Computed values

crystal, symmetry, system, method, remark, result, experimental value
K3Sb2Cl9, P321, -, MACE-MPA-0 (machine-learned potential), -, volume 34.4 Å³ per atom, -
PdRuSi, P-62m, +1% biaxial strain in the (0001) plane, MACE-MPA-0 (machine-learned potential), -, "energy relative to the unstrained cell 1.107 meV/atom; mean in-plane stress, positive in tension 1.185 GPa", -
LaAsP2, C2/m, -3% biaxial strain in the (010) plane, GGA-PBE, -, volume 21.2 Å³ per atom, -
MoCo, P-6m2, -, GGA-PBE, -, volume 13.4 Å³ per atom, -
tetragonal PbTiO3, -, +0.8% biaxial strain in the (001) plane, PBEsol+U, -, "energy relative to the unstrained cell 1.109 meV/atom; mean in-plane stress, positive in tension 1.879 GPa", -
ordered Ti0.75Zr0.25Si2, Cm, -, PET-MAD-S 1.6 (machine-learned potential), -, volume 14.8 Å³ per atom, -
Al3InSb2As2, Pmm2, -, PBE+D3, -, bulk modulus 56 GPa, -
Mg6ZnO7, R-3m, +1.2% biaxial strain in the (0001) plane, GGA-PBE, -, theoretical band gap 3.24 eV, -
alpha-Ga4GeO8, C2/m, +2% biaxial strain in the (010) plane, MACE-MPA-0 (machine-learned potential), -, volume 11.6 Å³ per atom, unstrained Ga4GeO8 (C2/m): volume = 10.84 Å³/atom (diffraction)
SnGeO4, P-421m, +4.5% shear strain between [001] and [110], GGA-PBEsol, -, theoretical band gap 0.94 eV, -
ordered Sn0.5Ge0.5N, I-42d, -, GGA-PBEsol, -, lattice constant a 5.554 Å; lattice constant c 7.353 Å; density 6.425 g/cm³; mean distance to the nearest neighbour 2.039 Å, -
La2Ru3Pt3B4, P6/mmm, -3% biaxial strain in the (10-10) plane, optB88-vdW, -, density of states within about 0.4 eV of the Fermi level 0.413 states/eV per atom, -
ZrTiSiN, R3m, -, PET-OMat-S (machine-learned potential), -, shear modulus (Hill average) 41.70 GPa; Young's modulus (Hill average) 114.7 GPa; elastic constant C11 218.0 GPa; elastic constant C12 115.2 GPa; elastic constant C13 117.4 GPa; elastic constant C33 253.8 GPa, -
ordered Hg0.5Mg0.5S, P63mc, -, GGA-PBEsol, doubtful, static permittivity 12.2, -
MgLiBi, P4/nmm, -, PET-OMat-S (machine-learned potential), -, bulk modulus 36 GPa, -
FeNiB2, P21/c, -, r²SCAN, -, net moment 0.39 μB per atom, -